DFT results

Ta6CrMo5 (Immm) by DFT-PBEsol => density of states within about 0.4 eV of the Fermi level 0.792 states/eV per atom, shear modulus (Hill average) 84.35 GPa, Young's modulus (Hill average) 226.9 GPa, Poisson's ratio (Hill average) 0.345, longitudinal speed of sound in a polycrystal 5.051 km/s, transverse speed of sound in a polycrystal 2.457 km/s
Fe4Co4SiGe3 (P-1) by DFT-r2SCAN => density of states within about 0.4 eV of the Fermi level 0.613 states/eV per atom, spin polarisation near the Fermi level -47.54 %
MnPd4Pt (C2/m, monoclinic), +3% biaxial strain in the (001) plane by DFT-PBEsol => density of states within about 0.4 eV of the Fermi level 1.112 states/eV per atom, largest spin moment on one atom 3.955 μB, energy relative to the unstrained cell 25.91 meV/atom, mean in-plane stress, positive in tension 8.718 GPa
NbZr3Se6Te2 (P3m1) by rev-vdW-DF2 => density of states within about 0.4 eV of the Fermi level 0.602 states/eV per atom
Ge4HfTa4TiZr2 (P4mm, tetragonal) by DFT-PBEsol => density of states within about 0.4 eV of the Fermi level 0.529 states/eV per atom
Al6HfTiTl4 (Pmm2, orthorhombic) by DFT-r2SCAN => density of states within about 0.4 eV of the Fermi level 0.436 states/eV per atom, energy relative to the I-42m order -0.868 meV/atom
C14SiSn (R3m, rhombohedral) by DFT-PBEsol => density of states within about 0.4 eV of the Fermi level 0.088 states/eV per atom
La2Fe2SiGe3 (Pm) by HISS => density of states within about 0.4 eV of the Fermi level 0.341 states/eV per atom
Al2Co7Ru3 (P3m1, trigonal) by DFT-r2SCAN => density of states within about 0.4 eV of the Fermi level 0.902 states/eV per atom, spin polarisation near the Fermi level -32.88 %, largest spin moment on one atom 1.945 μB
Mg2Rh4Si3SnY2 (P-1, triclinic), P-1 order with 42% unlike pairs by r²SCAN+SOC => density of states within about 0.4 eV of the Fermi level 0.421 states/eV per atom
Co3FeTi4 (I4/mmm, tetragonal), I4/mmm order with 42% unlike pairs by DFT-PBEsol => density of states within about 0.4 eV of the Fermi level 1.001 states/eV per atom, spin polarisation near the Fermi level 16.00 %, largest spin moment on one atom 0.760 μB, energy relative to the P4/mmm order 1.732 meV/atom
Te8W5 (C2/m, monoclinic), +0.75% uniaxial strain along [001] by optB88-vdW => density of states within about 0.4 eV of the Fermi level 0.592 states/eV per atom
PbSi5 (Fmm2, orthorhombic) by OFR2 => density of states within about 0.4 eV of the Fermi level 0.109 states/eV per atom
Mo5NbTi2 (P4/mmm, tetragonal) by SOGGA11 => density of states within about 0.4 eV of the Fermi level 0.971 states/eV per atom
Sr2CuFeO3S (P4/nmm) by MGGAC => density of states within about 0.4 eV of the Fermi level 0.110 states/eV per atom, spin polarisation near the Fermi level -60.29 %, largest spin moment on one atom 4.073 μB [experiment: ordered moment 3.42 μB (for Fe, 1.5 K, neutron powder diffraction)]
GeLiPdSc (P4/nmm, tetragonal) by DFT-PBEsol (remark: doubtful) => density of states within about 0.4 eV of the Fermi level 0.444 states/eV per atom
NbMoC2 (P-6) by HSEsol (remark: doubtful: the average over energy may be far from the value at the Fermi level itself, and can even change the other way) => density of states within about 0.4 eV of the Fermi level 0.463 states/eV per atom
C6Ge3Si5 (R3m) by DFT-PBEsol => density of states within about 0.4 eV of the Fermi level 0.239 states/eV per atom
GdLiMg2 (I4/mmm, tetragonal), on the lattice of Mg2GdAg by DFT-r2SCAN => density of states within about 0.4 eV of the Fermi level 0.536 states/eV per atom, largest spin moment on one atom 7.641 μB
SSc4Zr (C2/c, monoclinic) by BEEF-vdW => density of states within about 0.4 eV of the Fermi level 1.083 states/eV per atom
CoGe2Ni7Si2 (Pm, monoclinic), -2% biaxial strain in the (010) plane by DFT-r2SCAN => density of states within about 0.4 eV of the Fermi level 0.458 states/eV per atom, energy relative to the unstrained cell 7.604 meV/atom, mean in-plane stress, positive in tension -5.723 GPa
CrNi3Te4 (R3m, rhombohedral), spins parallel by DFT-PBEsol => density of states within about 0.4 eV of the Fermi level 0.757 states/eV per atom, spin polarisation near the Fermi level -13.29 %, largest spin moment on one atom 1.097 μB
Nb3S7TeW (Pm, monoclinic), at 1.5 GPa by SOGGA => density of states within about 0.4 eV of the Fermi level 0.605 states/eV per atom
Ge14PbSi (P3m1, trigonal), at 2 GPa by DFT-r2SCAN => density of states within about 0.4 eV of the Fermi level 0.099 states/eV per atom
Co3FeSi2 (Cm, monoclinic), Cm order with 53% unlike pairs by DFT-HSE06 => density of states within about 0.4 eV of the Fermi level 0.211 states/eV per atom, spin polarisation near the Fermi level -0.85 %, largest spin moment on one atom 2.378 μB
LaY2Zn6Al6 (Fmmm) by DFT-PBEsol => density of states within about 0.4 eV of the Fermi level 0.293 states/eV per atom, shear modulus (Hill average) 53.42 GPa, Young's modulus (Hill average) 133.0 GPa, Poisson's ratio (Hill average) 0.245, longitudinal speed of sound in a polycrystal 5.483 km/s, transverse speed of sound in a polycrystal 3.187 km/s
Mo11Nb (Immm, orthorhombic) by DFT-PBEsol => density of states within about 0.4 eV of the Fermi level 0.594 states/eV per atom
AuSbSn (P213, cubic) by DFT-HSE06 => density of states within about 0.4 eV of the Fermi level 0.273 states/eV per atom
PtMn (P4/mmm), +2% biaxial strain in the (100) plane by DFT-HSE06 (remark: doubtful: the run may have ended in a false, metastable or unconverged electronic or spin state) => density of states within about 0.4 eV of the Fermi level 0.277 states/eV per atom
AlCr4Fe2Ga (Pmmn, orthorhombic) by DFT-PBEsol => density of states within about 0.4 eV of the Fermi level 0.828 states/eV per atom
TlCuSnTe3 (P21/m) by vdW-DF2 => density of states within about 0.4 eV of the Fermi level 0.267 states/eV per atom
MnO8V3Zn2 (R-3m, rhombohedral), +1.5% biaxial strain in the (0001) plane by BEEF-vdW => density of states within about 0.4 eV of the Fermi level 0.572 states/eV per atom, spin polarisation near the Fermi level 91.13 %, largest spin moment on one atom 3.915 μB